{"compound": "zinc-blende ZnS", "system": "temperature: 300", "method": "r2SCAN+rVV10", "lattice thermal conductivity along c at 300 K by the Boltzmann equation in r2SCAN [W/(m K)]": 38.61, "measured": "thermal conductivity = 0.26 W/(cm K) (zincblende, 300 K)"}
{"compound": "Hf4Al5(110) slab", "space_group": "I4/mmm", "method": "r2SCAN", "work function [eV]": 4.37}
{"compound": "MnCuAl2", "space_group": "I4/mmm", "method": "r2SCAN", "volume [Å³/atom]": 13.4}
{"compound": "lithium trivanadate", "space_group": "P2_1/m", "method": "r2SCAN", "net magnetic moment [μB/atom]": 0.00}
{"compound": "Zn2GaO2N", "space_group": "Cmc2_1", "method": "HSE06+D3", "formation energy [eV/atom]": -1.23}
{"compound": "Ca3Ir4Ge4", "space_group": "I-43m", "method": "r2SCAN", "density [g/cm³]": 8.98, "energy above competing phases [meV/atom]": 0, "cohesive energy [eV/atom]": 5.31, "states at Fermi level [per eV per atom]": 0.60}
{"compound": "FeZrSbO6", "space_group": "P312", "method": "r2SCAN", "density [g/cm³]": 5.82, "energy above competing phases [meV/atom]": 54, "cohesive energy [eV/atom]": 5.57}
{"compound": "Au2Ga2Te3Se", "space_group": "C2", "method": "HSEsol", "volume [Å³/atom]": 27.7}
{"compound": "La2Rh3Bi2", "space_group": "I2_13", "method": "r2SCAN+rVV10", "volume [Å³/atom]": 24.2}
{"compound": "Zn3Mo2O9", "space_group": "P21/m", "method": "r2SCAN+U", "volume [Å³/atom]": 14.6, "measured": "volume = 14.68 Å³/atom (diffraction)"}
{"compound": "Bi3VO7(11-3) slab", "space_group": "P-1", "method": "r2SCAN+rVV10", "remark": "perhaps lowered by a distortion", "surface energy [J/m2]": 0.57}
{"compound": "Cd3Te2Se(132) slab", "space_group": "Imm2", "method": "r2SCAN+rVV10", "surface energy [J/m2]": 0.40}